DFT results

nickel bismuth iodide Ni2Bi6I3 (Imm2); r²SCAN+rVV10; crystal density 7.62 g/cm^3; ΔE vs. competing phases 76 meV per atom; cohesive energy per atom 2.80 eV per atom; total density of states (TDOS) at E_F 0.48 per eV per atom
WReRuAl (F-43m); r2SCAN; magnetic moment 0.0 Bohr magnetons per atom
lithium nickel hydride LiNiH3 (Pm-3m); a learned potential, harmonic, on a structure that the potential relaxed and DFT didn't; lowest zone-center optical phonon frequency (MLIP, imaginary shown as negative) 228 cm^-1; highest zone-centre mode wavenumber from an ML force field neglecting LO/TO splitting 1816 cm^-1; lowest cell-doubling zone-boundary phonon frequency (MLIP, imaginary modes shown as negative) 138 cm^-1; most negative phonon frequency (MLIP, 0 if no imaginary modes) 0 cm^-1; upper limit of the phonon spectrum predicted by an ML potential 1860 cm^-1; average vibrational frequency calculated with a machine-learned force field 710 cm^-1
CsCl-type LaHg (Pm-3m); r²SCAN+rVV10; volume per atom 29 Å^3/atom [experimental value: volume 28.85 Å³/atom (diffraction)]
Zr3Ni3Sb4 (I-43d), element: Sb; a learned potential, harmonic, on a structure that the potential relaxed and DFT didn't; lowest zone-center optical phonon frequency (MLIP, imaginary shown as negative) 95 cm^-1; highest zone-centre mode wavenumber from an ML force field neglecting LO/TO splitting 287 cm^-1; lowest cell-doubling zone-boundary phonon frequency (MLIP, imaginary modes shown as negative) 67 cm^-1; most negative phonon frequency (MLIP, 0 if no imaginary modes) 0 cm^-1; upper limit of the phonon spectrum predicted by an ML potential 288 cm^-1; average vibrational frequency calculated with a machine-learned force field 166 cm^-1
barium niobium oxide BaNb2O6 (P4); r2SCAN; formation enthalpy -3.1 eV per atom
cesium tungsten oxide Cs2W2O7 (C2/c); r2SCAN; magnetic moment 0.0 Bohr magnetons per atom
La2SiO4Se (Pbcm); HSE06; static relative permittivity 25
ThCoBi (F-43m); r2SCAN; formation enthalpy -0.4 eV per atom
chernovite-(Y) (YAsO4); r2SCAN; magnetic moment 0.0 Bohr magnetons per atom
calcium aluminum germanide CaAlGe (P-6m2); r2SCAN; second-highest principal plasma energy divided by the highest 1
PdTlPb (F-43m), wavelength: 633, thickness: 10; PBEsol, from the optical spectrum; plasma frequency of the Drude term 7.21 eV